When Ta2CoCdO7 (space group Ima2, orthorhombic) is calculated with PBE+U, the lattice constant a is 7.356 Å, the lattice constant b is 10.43 Å and the lattice constant c is 7.433 Å.
We ran PBE on GaZn2Pd5Co2 (space group C2/m, monoclinic) and found that its lattice constant a is 13.49 Å, its lattice constant b is 4.064 Å, its lattice constant c is 5.293 Å and its β of the conventional cell is 101.7 °.
We ran r2SCAN on La-123 (Cu3LaBa2O7) (5 GPa) and found that its lattice constant a is 3.841 Å, its lattice constant b is 3.888 Å, its lattice constant c is 11.56 Å, its density is 6.887 g/cm³, its mean distance to the nearest neighbour is 2.084 Å and its shortest distance from O to its first shell of neighbours is 1.841 Å. Measurements on Cu3LaBa2O7 (Pmmm) find a = 3.897, b = 3.934, c = 11.791 Å (X-ray powder diffraction, on the paper's own axes).
We ran rev-vdW-DF2 on SnO (space group Cmc2_1, orthorhombic) and found that its lattice constant a is 4.599 Å, its lattice constant b is 5.159 Å, its lattice constant c is 12.14 Å, its density is 6.214 g/cm³ and its mean distance to the nearest neighbour is 2.162 Å. Experimentally, SnO (Cmc21) has a = 5, b = 5.72, c = 11.12 Å (diffraction, on the paper's own axes). Experimentally, SnO (tetragonal, P4/nmm) has a density of 6.45 g/cm³ (298 K).
When B3P2As (space group P3m1, trigonal) is calculated with PBEsol, the lattice constant a is 3.258 Å, the lattice constant c is 7.983 Å, the density is 3.831 g/cm³ and the mean distance to the nearest neighbour is 1.968 Å.
When SnAg6Sb (space group Pmm2, orthorhombic) ((001) in-plane biaxial strain of +1%) is calculated with PBEsol, the lattice constant a is 4.796 Å, the lattice constant b is 6.018 Å, the lattice constant c is 5.137 Å, the density is 9.941 g/cm³, the mean distance to the nearest neighbour is 2.922 Å and the shortest distance from Ag to its first shell of neighbours is 2.906 Å.
When Mn2P (space group P-62m, hexagonal) (ferromagnetic) is calculated with PBE, the lattice constant a is 6.086 Å, the lattice constant c is 3.269 Å, the density is 6.692 g/cm³ and the mean distance to the nearest neighbour is 2.326 Å. In experiments on Mn2P (C22 (Fe2P type), P-62m), a = 6.07, c = 3.45 Å. In experiments on Mn2P (Fe2P type, P-62m), the density is 6.32 g/cm³.
When Sn5SiGe6 (space group P3m1) is calculated with PBEsol, the lattice constant a is 4.262 Å, the lattice constant c is 20.84 Å, the density is 5.355 g/cm³, the mean distance to the nearest neighbour is 2.534 Å, the shortest distance from Sn to its first shell of neighbours is 2.622 Å and the longest distance from Sn to its first shell of neighbours is 2.821 Å.